First-principles data

Task: estimate the r2SCAN meta-GGA result for HfTiMo2S4Te4 (P3m1) (remark: doubtful: it includes the strain energy of another functional's geometry).
Answer: mixing enthalpy with respect to P3m1 TiMoS2Te2 and P3m1 HfMoS2Te2 2.607 meV per atom

Q: What does r2SCAN meta-GGA give for monoclinic ordered Sn0.2Si0.3Ge0.5 (C2)?
A: The electron effective mass m* is 0.26 m0.

Q: What does DFT (PBEsol) give for a Si_Ga center in a sheet of ordered In0.5Ga0.5Se (sublattice concentration 1/9)?
A: The lattice constant a is 3.883 Å, the thickness d from the bottommost to the topmost atom is 5.127 Å, the average bond length at the dopant site (4 nearest neighbors) is 2.435 Å and the relative change in area per atom is 0.941 %.

Q: What does DFT (PBEsol) give for orthorhombic Ge4HfSi4Ti2V (C222)?
A: The density of states within about 0.4 eV of the Fermi energy is 0.319 states/eV per atom and the mixing enthalpy with respect to F222 TiVGe2Si2 and F222 TiHfGe2Si2 is -3.308 meV per atom.

Q: What does DFT (PBE) give for the (10-10) surface plane of delafossite CuInO2 (d_slab = 5.8 Å)?
A: The work function is 5.55 eV.

Task: estimate the DFT (PBEsol) result for monoclinic ordered Hg0.25Zn0.75S (Cm).
Answer: cell volume per atom 20.7 A^3/atom

Task: estimate the r2SCAN meta-GGA result for orthorhombic Ge2N2O (Cmc21).
Answer: cell volume per atom 13.9 A^3/atom
Measurements on it find a volume of 13.68 Å³/atom (diffraction).

Q: What does PBE+D3(BJ) give for a two-dimensional crystal of monoclinic Pt2Se6Sn (C2/m) (1L)?
A: The valence band maximum below the vacuum level is 5.41 eV.

Task: estimate the AM05 result for monoclinic Nb2S6SeTeW2 (Pm) (remark: doubtful: it includes the strain energy of another functional's geometry).
Answer: mixing enthalpy with respect to Pmm2 NbWS3Te and Pmm2 NbWS3Se 2.386 meV per atom

Task: estimate the RPBE result for trigonal Cd2Mg2Se3Te (P3m1) (remark: doubtful: it includes the strain energy of another functional's geometry).
Answer: E_form -0.85 eV atom⁻¹

Task: estimate the DFT (PBE) result for a Zn_Ni center in cubic NiSi2 (Fm-3m) (25% Zn substitution).
Answer: density of states within about 0.4 eV of the Fermi energy 0.410 states/eV per atom

Q: What does SevenNet-0 (machine-learned potential) give for orthorhombic IrO4Rh (Cmmm) (remark: without LO-TO splitting)?
A: The ω_max(Γ) is 675 cm⁻¹.